According to TASK, C2NaPdRb [P3m1] has a computed VBM–CBM gap of 1.96 eV.
At the r2SCAN level, BCo [Pnma] (-1.5% biaxial strain parallel to (010)) shows a computed VBM–CBM gap of 0.00 eV. In experiments on unstrained BCo (Pnma), the band gap is 0 eV (a metal, no gap).
According to HSE06, PdPtRhY [Pmmm] has a computed VBM–CBM gap of 0.00 eV.
According to HSE06, YInO3 [Pnma] (+1.5% biaxial strain in the (001) plane) has a computed VBM–CBM gap of 4.17 eV. When unstrained YInO3 (P63cm) is measured, the band gap is 3.8 eV (powder, diffuse reflectance edge).
According to LDA, In2S3 [C2/m] has a computed VBM–CBM gap of 0.81 eV. Experiment gives In2S3 (I41/amd) a band gap of 2.12 eV (powder, optical characterisation).
At the DD-r2SCANH level, CdMg3Te8Zn4 [P3m1] shows a computed VBM–CBM gap of 2.37 eV.
At the HSE12s level, RuTiZr [I4mm] shows a computed VBM–CBM gap of 0.00 eV.
At the r2SCAN+rVV10 level, HgPb2Se4Sn [P2/m] shows a computed VBM–CBM gap of 0.00 eV.
According to HSE06, InO3Sc [R-3] has a computed VBM–CBM gap of 4.88 eV.
According to DD-r2SCANH, GeS3Zn [R-3] has a computed VBM–CBM gap of 2.19 eV.
According to HSE06, As2Ba2CuNi [P-6m2] has a computed VBM–CBM gap of 0.00 eV.
At the HSE06 level, Ag2AlInSe2Te2 [P1] shows a computed VBM–CBM gap of 1.49 eV.
According to r2SCAN, PbMgBiH [P4/nmm] (on the lattice of BaMgBiH) has a computed VBM–CBM gap of 0.00 eV.
At the HSE06 level, TaZr2Si3C6 [P3m1] shows a computed VBM–CBM gap of 0.00 eV.
At the HSE06 level, GeMo2Si7W2 [I4mm] (at 1.5 GPa) shows a computed VBM–CBM gap of 0.00 eV.
According to DD-r2SCANH, Ba2PbSe3SrTe [Pm] has a computed VBM–CBM gap of 3.24 eV.